trigonal Al2GaN3 [P-3m1] ((10-10) plane strained biaxially by +3.6%, remaining dimensions unchanged) was studied in GGA-PBEsol (remark: without LO-TO splitting), where its highest optical phonon frequency at Γ equals 698 1/cm. hexagonal lanthanum oxysulphide [P-3m1] (+1.2% isotropic strain within the (10-10) plane) was studied in GGA-PBEsol (remark: without LO-TO splitting), where its highest optical phonon frequency at Γ equals 396 1/cm. Within r²SCAN, tetragonal GaIn2AlAs4 [P-42m] (remark: without LO-TO splitting) is found to have a highest optical phonon frequency at Γ of 339 1/cm. Zn2SSe [P-4m2] (-2.4% biaxial strain in the (001) plane) was studied in GGA-PBEsol (remark: without LO-TO splitting), where its highest optical phonon frequency at Γ equals 298 1/cm. Within GGA-PBEsol, half-Heusler NiHfSi (-3% isotropic strain within the (001) plane) (remark: without LO-TO splitting) is found to have a highest optical phonon frequency at Γ of 350 1/cm. Rb2Al2SO3 [R-3m] was studied in SevenNet-0 (machine-learned potential) (remark: without LO-TO splitting), where its highest optical phonon frequency at Γ equals 933 1/cm. hexagonal VTaC2 [P63mc] was studied in PET-MAD-S 1.6 (machine-learned potential) (remark: without LO-TO splitting), where its highest optical phonon frequency at Γ equals 702 1/cm. 2H-Si0.5Ge0.5 was studied in MACE-MPA-0 (machine-learned potential) (remark: without LO-TO splitting), where its highest optical phonon frequency at Γ equals 319 1/cm. Measurements on Si0.5Ge0.5 (diamond-type random alloy, Fd-3m) find a highest zone-centre phonon of 490 cm⁻¹ (film, 300 K, Raman scattering). Within GGA-PBEsol, AlB2-type Zn2Sc (pressure: 3 GPa) (remark: without LO-TO splitting) is found to have a highest optical phonon frequency at Γ of 238 1/cm. trigonal Nb4CN3 [P-3m1] was studied in PET-MAD-S 1.6 (machine-learned potential) (remark: without LO-TO splitting), where its highest optical phonon frequency at Γ equals 705 1/cm. Within SevenNet-0 (machine-learned potential), tetragonal Os2ThSi2 [I4/mmm] (remark: without LO-TO splitting) is found to have a highest optical phonon frequency at Γ of 342 1/cm. Within WC, zinc-blende gallium monoarsenide (-3% [001] uniaxial strain, lateral dimensions fixed) (remark: without LO-TO splitting) is found to have a highest optical phonon frequency at Γ of 274 1/cm. In experiments on unstrained GaAs (F-43m), the highest zone-centre phonon is 269 cm⁻¹ (far-infrared ellipsometry). K2NaCl3 [P-3m1] (-1.2% biaxial strain in the (0001) plane) was studied in GGA-PBE (remark: without LO-TO splitting), where its highest optical phonon frequency at Γ equals 202 1/cm. Within PET-OMat-S (machine-learned potential), rhombohedral Co3PtGeSi3 [R3] (remark: without LO-TO splitting) is found to have a highest optical phonon frequency at Γ of 380 1/cm. orthorhombic Al3Zr3Y2 [Amm2] was studied in SevenNet-0 (machine-learned potential) (remark: without LO-TO splitting), where its highest optical phonon frequency at Γ equals 278 1/cm. rhombohedral silver chromium diselenide (AgCrSe2) [R-3m] was studied in PET-OMat-S (machine-learned potential) (remark: without LO-TO splitting), where its highest optical phonon frequency at Γ equals 234 1/cm. Measurements on AgCrSe2 (R3m) find a highest zone-centre phonon of 263.7 cm⁻¹ (single crystal, in the basal plane, 14 K, infrared reflectivity).